DSH gives InGa2AlAs4 (Amm2) a theoretical band gap of 1.4 eV. PET-OMat-S (machine-learned potential) predicts that the thorium thallium indium fluoride ThTlInF6 (P-6) (-1.5% (0001) biaxial strain) has a volume of 18 Å³ per atom. EAM (force field) gives intermetallic Co9CuPd2 (Immm) a volume of 12 Å³ per atom. PET-OMat-S (machine-learned potential) gives Sr2Mg2PdPtSi4 (C222) a bulk modulus of 77 GPa. GW (G0W0@PBEsol) gives InGaN2 (P3m1) (-3% uniaxial strain along [0001]) a theoretical band gap of 1.3 eV. In the lab, In0.5Ga0.5N (alloy, wurtzite, P63mc) shows a band gap of 1.75 eV (film, 295 K, optical absorption). HSE06 predicts that ordered Cd0.4Hg0.4Zn0.2S (R3m) (+1.5% (0001) biaxial strain) has a volume of 25 Å³ per atom. PBEsol gives intermetallic Sr2MgIn3 (Cm) a volume of 29 Å³ per atom. HSE06 gives the scandium silver selenide ScAgSe2 (C2/m) a theoretical smallest direct gap of 2.222 eV. PBEsol predicts that the manganese cobalt arsenide MnCoAs4 (P2/m) has a density of states within about 0.4 eV of the Fermi level of 0.445 states/eV per atom, a spin polarisation near the Fermi level of -39.00 %, a highest zone-centre vibration of the computed cell of 348.2 cm⁻¹ and a largest spin moment on one atom of 0.599 μB. HSE06 predicts that ordered Ga0.25In0.75As (P2/m) (pressurized to 6 GPa) has a theoretical band gap of 0.0 eV. In the lab, Ga0.25In0.75As (alloy, F-43m) at ambient pressure shows a band gap of 0.57 eV (12 K, band-to-band photoluminescence peak). PBEsol gives the copper silver vanadium telluride CuAg2VTe4 (P-42m) a volume of 28 Å³ per atom. rVV10 gives the lanthanum indium selenide LaInSe2 (R3m) (remark: without LO-TO splitting) a highest zone-center phonon frequency of 147 cm⁻¹. DD-RSH-CAM gives ordered ZnS0.5Se0.5 (R3m) (+2% (0001) biaxial strain, out-of-plane dimension fixed) a theoretical band gap of 2.9 eV. rev-vdW-DF2 predicts that Y2PtTe (R3m) has a volume of 27 Å³ per atom. HSE06 predicts that intermetallic SrPdAg4 (P-6m2) (-3% (10-10) biaxial strain, out-of-plane dimension fixed) has a density of states within about 0.2 eV of the Fermi level of 0.267 states/eV per atom, an energy relative to the unstrained cell of 22.35 meV/atom and a mean in-plane stress, positive in tension of -6.098 GPa. HSE06 gives rock-salt YN (Fm-3m) (+1.5% uniaxial strain along [001]) (remark: without LO-TO splitting) a highest zone-center phonon frequency of 221 cm⁻¹. PBEsol gives intermetallic Au3Zn2Al (Cmmm) (pressurized to 5 GPa) a volume of 15 Å³ per atom. r2SCAN gives LiAlSnPbO6 (R3) a formation energy of -2.0 eV per atom. r2SCAN gives GaBN2 (Cm) a theoretical band gap of 3.9 eV. r2SCAN gives intermetallic Nb4TaMo (P-3m1) a volume of 18 Å³ per atom. PBEsol predicts that the lanthanum platinum boride LaPt3B (Pm-3m) has a formation energy of -0.7 eV per atom. HSE06 predicts that intermetallic TiPt3In2 (P4/mmm) has a theoretical band gap of 0.0 eV. r2SCAN+rVV10 gives Sr2Ni2Ru2Si3Ge (C2) (+1.5% biaxial strain in the (001) plane) a volume of 18 Å³ per atom. PBEsol predicts that CaC2 (P42/mnm) has a mean electronic relative permittivity of 3.822, a long-wavelength refractive index (mean over directions) of 1.955 and a birefringence (extraordinary less ordinary index) of -0.071. As measured, CaC2 (orthorhombic) has a size of the birefringence of 0.05. As measured, CaC2 (tetragonal, I4/mmm) has a refractive index of 1.75 (at 589 nm, 298 K). LDA predicts that Sc4SnO8 (C2/m) has a mean electron effective mass of 1.37 electron masses. PBEsol predicts that ordered Ba0.5Ca0.5ZnIn (P-3m1) has a lowest optical phonon at the zone centre (negative if imaginary) of 60.14 cm⁻¹. optB88-vdW predicts that Ba2Bi2O2S3 (C2/m) has a volume of 26 Å³ per atom. AM05 gives intermetallic Ir2NiCoAl4 (Cmmm) a theoretical band gap of 0.0 eV. PBE0 gives the rubidium potassium beryllium arsenide Rb2K2BeAs2 (R-3m) a shear modulus (Hill average) of 5.81 GPa, a Young's modulus (Hill average) of 15.56 GPa, an elastic constant C11 of 28.13 GPa, an elastic constant C12 of 10.05 GPa, an elastic constant C13 of 7.33 GPa and an elastic constant C33 of 39.10 GPa. PBEsol gives MgTlAsCl6 (P312) a mean electron effective mass of 1.53 electron masses. CAM-B3LYP predicts that HfZr2SiO8 (I-42m) has a theoretical smallest direct gap of 9.508 eV. HSEsol gives intermetallic NbIrCo2 (P4/mmm) (+1.6% (110) biaxial strain, out-of-plane dimension fixed) a lowest optical phonon at the zone centre (negative if imaginary) of 149.3 cm⁻¹.